DFT results

GGA-PBE gives monoclinic ordered In0.6Ga0.4As (Cm) a volume of 27.1 Å³ per atom.
PET-OMat-S (machine-learned potential) gives LiBiCl6 (R-3) (+1% uniaxial strain along [0001]) a volume of 27.1 Å³ per atom.
DFT-LDA gives B20 NiSi (P213) a volume of 10.9 Å³ per atom. Measurements on NiSi (Pnma) find a volume of 12.15 Å³/atom (diffraction).
r²SCAN gives cubic lanthanum hexaboride (Pm-3m) (-0.75% uniaxial strain along [001]) a volume of 10.2 Å³ per atom. Experimentally, unstrained LaB6 (Pm-3m) has a volume of 10.26 Å³/atom (diffraction).